Calculated properties

formula, symmetry, theory, enthalpy of formation [eV per atom], measured
Sr₂InN, Pmma, r2SCAN+rVV10, -0.61, -
Zr₃Cu₄Si₄, Immm, DFT-PBEsol, -0.66, -
Ag₁₁Sb, Cmcm, DFT-r2SCAN, 0.02, -
LiNb₂CS₂, P3̄m1, DFT-r2SCAN, -1.19, -
gallium oxychloride, Pca2₁, DFT-r2SCAN, -1.76, -
wurtzite aluminum antimonide, -, r2SCAN+D4, -0.23, "AlSb (cubic, F-43m): formation enthalpy = -50.2 kJ/mol (298 K)"
Ba2Th5Si12, P6/mmm, r2SCAN+rVV10, -0.58, -
YPt₃B, P4mm, DFT-r2SCAN, -1.01, -
LiZn₂GaO₄, Pmn2₁, DFT-r2SCAN, -1.93, -
Ce₃Pa₁₇, P4/mmm, DFT-r2SCAN, 0.03, -
PdPbGe₇As, P3m1, r2SCAN+rVV10, 0.03, -
Cs3LuAs2, Immm, r2SCAN+rVV10, -0.58, -
Tl2CdCl4, Cmce, r2SCAN+rVV10, -1.29, -
Ho₂Ni₂Al, Immm, DFT-r2SCAN, -0.56, -
AgCuZnI₄, I4̄, DFT-r2SCAN, -0.45, -
Cs₃NaMo₂O₈, P3̄m1, DFT-r2SCAN, -2.27, "formation enthalpy = -3000 kJ/mol for Cs3NaMo2O8 (glaserite type, powder, 298.15 K, solution calorimetry in 2 M HNO3)"